Simulation summary

Crystal; Symmetry; Case; Functional; Remark; Result; expt.
YLa₃O₆; R3̄; Lu_La, 1 in 12; HISS; -; "theoretical largest energy gap near the Fermi level 6.046 eV; theoretical energy of the lowest unoccupied state relative to the highest occupied state 6.046 eV"; -
Al₂In₃Sc₃N₈; P3m1; Co_Al (site 2 of 2), 1 in 4; HSE06; doubtful; theoretical largest energy gap near the Fermi level 2.405 eV; -
GaAl2B2N5; Imm2; Zn substituting for Ga, 1 in 5; HSE06; -; "theoretical largest energy gap near the Fermi level 2.920 eV; theoretical energy of the lowest unoccupied state relative to the highest occupied state 0.913 eV; M_tot per cell 1 Bohr magnetons; largest atomic spin magnetic moment 0.284 Bohr magnetons"; -
HfO2; P42/nmc; Re substituting for Hf, 1 in 16; HSE06; -; "theoretical largest energy gap near the Fermi level 1.917 eV; theoretical energy of the lowest unoccupied state relative to the highest occupied state 1.917 eV; M_tot per cell 1 Bohr magnetons; largest atomic spin magnetic moment 0.607 Bohr magnetons"; undoped HfO2 (P21/c): band gap 5.9 eV
Li₈N₂Te; I4₁md; Bi_Te, 1 in 4; optPBE-vdW; doubtful: the moment doesn't fit the electron count, so bands are partly filled on this k-mesh; "theoretical largest energy gap near the Fermi level 2.425 eV; theoretical energy of the lowest unoccupied state relative to the highest occupied state 0.000 eV"; -
MgZn5O6; Pm; Ag substituting for Zn (site 3 of 5), 1 in 10; HSE06; doubtful: the run may have ended in a false, metastable or unconverged electronic or spin state; "theoretical largest energy gap near the Fermi level 1.038 eV; theoretical energy of the lowest unoccupied state relative to the highest occupied state 0.000 eV"; -
Sn4PtS9Se; P3m1; neutral Sn-on-S antisite (site 5 of 9), 45-atom cell; HSE06+D3(BJ); -; "theoretical largest energy gap near the Fermi level 0.475 eV; theoretical energy of the lowest unoccupied state relative to the highest occupied state 0.475 eV"; -
CdK₂Cs₂P₂; R3̄m; neutral K_Cs, 49-atom cell; B3PW91; -; "theoretical largest energy gap near the Fermi level 1.790 eV; theoretical energy of the lowest unoccupied state relative to the highest occupied state 1.790 eV"; -